Crystal, Space group, Functional, Result, observed
BrLuO, P4/nmm, HSEsol, formation energy per atom -3.09 eV per atom, -
GeIn2P2, Imm2, DFT-r2SCAN, net magnetic moment μ 0.00 μ_B/atom, -
Cl7MoTc, C2/m, r2SCAN+U, D_calc 3.10 g/cc; energy relative to the most stable decomposition products 2 meV/atom, -
Mn2NiZnC, P4/mmm, DFT-r2SCAN, largest atomic magnetic moment 3.12 Bohr magnetons; magnetization 0.00 T; abs(P(EF)) 0.0 %; energetic preference for ferromagnetism over the lowest-lying alternative ordering -47 meV per magnetic atom, -
Cl3I3O7S2, P1, DFT-HSE06, calculated direct band gap 2.73 eV, -
matlockite-type ClEuO, -, r2SCAN+rVV10, formation energy per atom -3.00 eV per atom, formation enthalpy -903.4 kJ/mol (solution calorimetry in 1.000 N HCl)
calcite-type VBO3, R-3c, r2SCAN+U, net magnetic moment μ 0.40 μ_B/atom, "saturation moment per atom 0.362 μB (single crystal, static magnetisation)"
AlBeS4Sc, Pnma, r2SCANh, calculated bandgap 2.60 eV, -
C5Ni2Sc2W, I4/mmm, DFT-r2SCAN, net magnetic moment μ 0.00 μ_B/atom, -
BRu2Ta, Fm-3m, DFT-r2SCAN, net magnetic moment μ 0.00 μ_B/atom, -
BaHfWO6, P312, DFT-HSE06, calculated direct band gap 4.85 eV, -
CsMn2Sb3Zn2, P6_3/mmc, r2SCAN+rVV10, volume 27.9 Å³ per atom, -
CrO2Sr, P4/mmm, DFT-HSE06, formation energy per atom -2.43 eV per atom, -
AlGa2GdNiZn, Cmcm, r2SCAN+rVV10, largest atomic magnetic moment 7.10 Bohr magnetons; magnetization 0.00 T; abs(P(EF)) 0.0 %; energetic preference for ferromagnetism over the lowest-lying alternative ordering -14 meV per magnetic atom, -
Np2Ir3In, P63/mmc, DFT-r2SCAN, net magnetic moment μ 0.00 μ_B/atom, -
TlSe-type In0.5Ga0.5Se, -, DFT-r2SCAN, net magnetic moment μ 0.00 μ_B/atom, -
CoO3Te, Pnma, r2SCAN+U+rVV10, D_calc 6.51 g/cc; energy relative to the most stable decomposition products 12 meV/atom, -
BiO4P, I4_1/amd, DFT-r2SCAN, formation energy per atom -2.06 eV per atom, "BiO4P (monoclinic, P21/c): formation enthalpy -1173 kJ/mol, or -2.026 eV/atom"
AgSiSr, P-6m2, DFT-r2SCAN, net magnetic moment μ 0.00 μ_B/atom, -
CdO6Ru2, P4_2/mnm, DFT-r2SCAN, D_calc 6.60 g/cc; energy relative to the most stable decomposition products 55 meV/atom; cohesive energy 4.50 eV per atom, -
GdNi, P6_3/mmc, DFT-PBE, largest atomic magnetic moment 6.99 Bohr magnetons; magnetization 1.94 T; abs(P(EF)) 17 %; energetic preference for ferromagnetism over the lowest-lying alternative ordering 2.9 meV per magnetic atom, GdNi (Cmcm): net moment 3.6 μB/atom
BaNi4O8, P-3m1, r2SCAN+U, formation energy per atom -1.22 eV per atom, -
LiCoAl2, Fm-3m, DFT-PBE, D_calc 3.96 g/cc; energy relative to the most stable decomposition products 21 meV/atom; cohesive energy 3.75 eV per atom; D(EF) 0.56 per eV per atom, -
AlLi3P2, Ibam, DFT-HSE06, calculated direct band gap 2.42 eV; D_calc 1.85 g/cc, "AlLi3P2 (orthorhombic): density 1.9 g/cm³; AlLi3P2 (orthorhombic, Cmce): band gap 2.75 eV (approximate value)"